Calculated properties

At the DFT (PBEsol) level, an ordered Ta0.5Nb0.5N(11-20) slab (#187) (8.8 Å film) shows a density of electronic states g(E) within roughly 0.2 eV on either side of the Fermi level of 0.536 states/eV per atom. According to DFT (r2SCAN), an In4CuAg(1 0 0) slab (#97) (6.8 Å film) has a density of electronic states g(E) within roughly 0.2 eV on either side of the Fermi level of 0.423 states/eV per atom. At the EAM (force field) level, an Al2AgTi(1 1 0) slab (#123) (10.2 Å film) shows a surface energy γ of 1.05 J m⁻². At the DFT (PBEsol) level, Fe incorporated on the Mn sublattice in MnSrSbF (#129) (1 in 8) shows a total magnetic moment per cell of 0.999 Bohr magnetons and a maximum local spin moment of 3.465 Bohr magnetons. According to PBE+D3(BJ), a nanosheet of gallium(II) sulfide (GaS) (#166) (4 layers) has a mean nearest-neighbour (NN) spacing of 2.344 Å, a z_max − z_min of the atomic positions of 27.65 Å and a mean layer spacing of 7.676 Å. According to DFT (PBEsol), bridgmanite (MgSiO3) (Pnma) has a volume of 8.2 Å^3/atom. In the lab, MgSiO3 (Pnma) shows a volume of 8.14 Å³/atom (298 K, diffraction). According to DFT (PBEsol), a neutral Si-site vacancy in ordered Sn0.5Si0.5O2 (#113) (24-atom cell) has a mean radial shift ⟨Δr⟩ of the defect's first neighbours (negative if inward) of 0.134 Å and a maximum host-atom displacement Δr_max of 0.379 Å. At the PBE+D3(BJ) level, ordered Zr0.5Ti0.5Cl4 (#3) shows a formation energy of -1.78 eV atom⁻¹. At the vdW-DF-cx level, Co2MoTa3 (#42) shows a density of electronic states g(E) within roughly 0.2 eV on either side of the Fermi level of 0.878 states/eV per atom. According to DFT (PBE), a Ni3P2Cl2(0 1 0) slab (#12) (6.3 Å film) has a surface energy γ of 0.27 J m⁻². According to DFT (LDA), a neutral Al antisite on the As site in AlIn2P2As (#156) (24-atom cell, from the pure elements) (remark: doubtful: it includes the strain energy of another functional's geometry) has an E_f of 1.73 eV. At the PET-OMat-S (machine-learned potential) level, an Al2InP3(11-20) slab (#156) (4.0 Å film) shows a surface energy γ of 0.59 J m⁻². According to DFT (r2SCAN), NbHfC2 (#187) has a volume of 11.8 Å^3/atom. At the r2SCAN+D4 level, ordered GaAs0.25Sb0.75 (#160) shows a density of electronic states g(E) within roughly 0.4 eV on either side of the Fermi level of 0.027 states/eV per atom. According to DFT (PBEsol), Ga incorporated on the Cd sublattice in calcite-type cadmium carbonate (16.7% Ga) has a calculated largest energy gap near the Fermi level of 2.334 eV and a calculated energy gap between occupied and unoccupied states of 0.000 eV. At the PET-OMat-S+D3(BJ) (machine-learned potential) level, a neutral H-site vacancy (site 1 of 2) in α-LiH2N (#82) (32-atom cell, from the pure elements) shows an E_f of 2.56 eV. At the DFT (LDA) level, IrTe2 (C2/m) (remark: doubtful: it includes the strain energy of another functional's geometry) shows a formation energy of -0.23 eV atom⁻¹. According to MACE-MPA-0 (machine-learned potential), SnGe2SiO8 (#5) has a ΘD (elastic) of 320.7 K. At the r2SCAN+rVV10 level, a nanosheet of Zr3Se2S4 (#2) (2 layers) shows an E_vac − E_CBM of 5.29 eV. According to DFT (PBEsol), AlIn2Sb2As (#44) has a volume of 30.3 Å^3/atom. According to PBE0@PBE, an ordered ZnSe0.5Te0.5(11-20) slab (#160) (8.4 Å film) has a VBM depth below vacuum of 6.40 eV. At the DFT (PBE) level, a neutral P vacancy (site 1 of 4) in Al5P4As (R3m) (30-atom cell) shows a mean radial shift ⟨Δr⟩ of the defect's first neighbours (negative if inward) of -0.220 Å and a maximum host-atom displacement Δr_max of 0.466 Å. At the AM05 level, Cd substituting for Li in Li2AuP (P63/mmc) (1 in 16) (remark: doubtful: it includes the strain energy of another functional's geometry) shows a substitution energy E_sub of 2.02 eV. At the PBE+D4 level, an ordered Cd0.5Zn0.5S(11-20) slab (#156) (7.9 Å film) shows a VBM depth below vacuum of 6.15 eV.